Computed values

## PrSiB3 (space group No. 141)
GGA-PBE results
formation enthalpy: -0.47 eV per atom

## Ag2S (space group No. 63)
r2SCAN+D4 results
cell volume per atom: 21.2 Å3/atom
measured: Ag2S (P21/c): volume 18.93 Å³/atom (diffraction)

## CsPO3 (space group No. 19)
HSE results
computed bandgap energy: 7.30 eV

## V3CrSi8 (space group No. 21)
r²SCAN results
B_0: 182 GPa

## Cs2TlICl4 (space group No. 123)
HSE results
computed E_g^dir: 2.69 eV

## FeSnGe (space group No. 127)
r²SCAN results
cell volume per atom: 16.9 Å3/atom

## Li5CuS3 (space group No. 66)
HSE results
computed bandgap energy: 3.43 eV

## Rb5OI2Br (space group No. 123)
r2SCAN+rVV10 results
crystallographic density D_x: 3.58 g cm⁻³
energy above the convex hull of competing phases: 28 meV/atom
crystal binding energy relative to isolated atoms: 2.84 eV per atom

## Ag2BaS2 (space group No. 164)
GGA-PBE results
cell volume per atom: 24.4 Å3/atom
measured: volume 23.97 Å³/atom (diffraction)

## CaSiF6 (space group No. 225)
GGA-PBE results
computed E_g^dir: 7.35 eV

## AgSbO3 (space group No. 163)
HSE results
computed bandgap energy: 1.75 eV
measured: AgSbO3 (phase not stated): band gap 2.3 eV

## Cs3Cr2Cl9 (space group R3m)
r2SCAN+U results
computed bandgap energy: 2.82 eV

## ordered Sr1.25Ca0.75Si (space group No. 6)
HSE results
computed bandgap energy: 0.83 eV

## KBF4 (space group No. 160)
r²SCAN results
formation enthalpy: -3.22 eV per atom
measured: KBF4 (Pnma): formation enthalpy -1887 kJ/mol (single crystal, 298 K, reaction calorimetry)

## Mn3Ti3O8 (space group No. 17)
r2SCAN+U results
computed bandgap energy: 0.92 eV

## CoRuCl6 (space group No. 5)
r2SCAN+U results
crystallographic density D_x: 3.14 g cm⁻³
energy above the convex hull of competing phases: 5 meV/atom